First-principles data

| formula | symmetry | case | method | remark | result | experimental value |
|---|---|---|---|---|---|---|
| W4SeTe7 | Pm | +3% biaxial strain in the (001) plane | r2SCAN+D3(BJ) | - | volume per atom 26.0 Å³/atom | - |
| NbMoN2 | P-3m1, no. 164 | -1.2% biaxial strain parallel to (10-10) | PBE | - | density of electronic states g(E) within roughly 0.2 eV on either side of the Fermi level 0.403 states/eV per atom; Fermi-surface average of v_F 5.880 10⁵ m/s; total energy per atom referenced to zero strain 6.627 meV atom⁻¹; average of the two in-plane principal stresses (tension taken as positive) -8.312 GPa | - |
| La2TiGaO6 | P4/mmm, no. 123 | - | MS2 | - | net magnetic moment μ 0.07 μB per atom | - |
| Sb2Ga2PAs3 | Pm, no. 6 | - | PBEsol | - | density 5.176 g cm⁻³; avg. NN distance r_NN 2.456 Å; unit-cell parameter a 5.350 Å; unit cell dimension b 3.903 Å; c-axis lattice parameter 9.952 Å; interaxial angle β in the conventional cell 99.57 degrees | - |
| ordered Ga0.75Al0.25P | Cm, no. 8 | +2% biaxial strain parallel to (010) | r2SCAN | - | unit-cell parameter a 13.05 Å; unit cell dimension b 3.821 Å; c-axis lattice parameter 6.815 Å; density 3.573 g cm⁻³; avg. NN distance r_NN 2.375 Å; minimum first-shell distance around Ga 2.374 Å | - |
| AlSi2O6 | C222, no. 21 | -3% biaxial strain parallel to (001) | PBE | - | density of electronic states g(E) within roughly 0.2 eV on either side of the Fermi level 0.670 states/eV per atom | - |
| TiMo | Pm-3m, no. 221 | - | EAM (force field) | - | ΔE relative to Cmmm 61.55 meV atom⁻¹ | - |
| PbHgSTe | P3m1, no. 156 | - | PET-OMat-S (machine-learned potential) | - | lowest zone-center optical phonon frequency (negative if imaginary) 10.93 cm^-1 | - |
| TiSnS2Se2 | P3m1, no. 156 | - | LDA | - | calculated band-gap energy 0.00 eV | - |
| Zn4Se2STe | Pm, no. 6 | -1.5% biaxial strain parallel to (010) | PBE | - | CBM effective mass 0.12 mₑ | - |
| ordered Ge1.5Si1.5N4 | P-6, no. 174 | +3% biaxial strain parallel to (0001) | HSE06@PBE | - | calculated band-gap energy 3.96 eV | - |
| Y3TlZnP4 | P-43m, no. 215 | - | PBE | - | volume per atom 30.3 Å³/atom | - |
| orthorhombic tridymite (SiO2) | C222_1, no. 20 | uniaxial strain ε = +3% along [010] | HSE06@PBE | - | calculated minimum vertical band gap 7.357 eV | unstrained SiO2 (P42/mnm): optical gap = 8.75 eV (single crystal, 290 K, optical absorption threshold) |
| Ru5Pt3 | P-6m2, no. 187 | - | MACE-MPA-0 (machine-learned potential) | without LO-TO splitting | ω_max(Γ) 225 cm^-1 | - |
| CoAgAl6 | P-6m2, no. 187 | - | r2SCAN | - | calculated band-gap energy 0.00 eV | - |
| HfSn2O6 | I4/mmm, no. 139 | - | PBEsol | - | ΔH_f -2.22 eV/atom | - |
| TaTiWC3 | I4mm, no. 107 | - | PET-OMat-S (machine-learned potential) | - | volume per atom 10.7 Å³/atom | - |
| Cd2ClBr3 | - | sheet | PBEsol | - | CBM depth below vacuum 3.63 eV | - |
| Sc2CrO5 | Cmc2_1, no. 36 | - | PBE+U | - | volume per atom 12.6 Å³/atom | - |
| CsRbZrF6 | P-3m1, no. 164 | P-3m1 configuration, 100% heteroatomic pairs | PET-MAD-S 1.6 (machine-learned potential) | - | bulk elastic modulus 28 GPa | - |
| Hf2ZrSnSe8 | - | ultrathin sheet, in-plane strain: -1%, biaxial | PBEsol | - | avg. NN distance r_NN 2.660 Å; vertical distance between the top and bottom atoms 3.212 Å; minimum first-shell distance around Zr 2.674 Å; first-shell Zr bond distance (max.) 2.676 Å | - |
| Ni3Sn4 | C2/m | +1% uniaxial strain along [010], other dimensions held | PBE | - | avg. NN distance r_NN 2.619 Å; minimum first-shell distance around Ni 2.560 Å; first-shell Ni bond distance (max.) 2.784 Å | - |
| Sn2GeSeTe2 | P-3m1 | -1.5% biaxial strain in the (10-10) plane | HSE06 | - | calculated band-gap energy 0.00 eV | - |
| stannite-type CuZn2InSe4 | - | - | PET-MAD-S 1.6+D3(BJ) (machine-learned potential) | without LO-TO splitting | ω_max(Γ) 221 cm^-1 | - |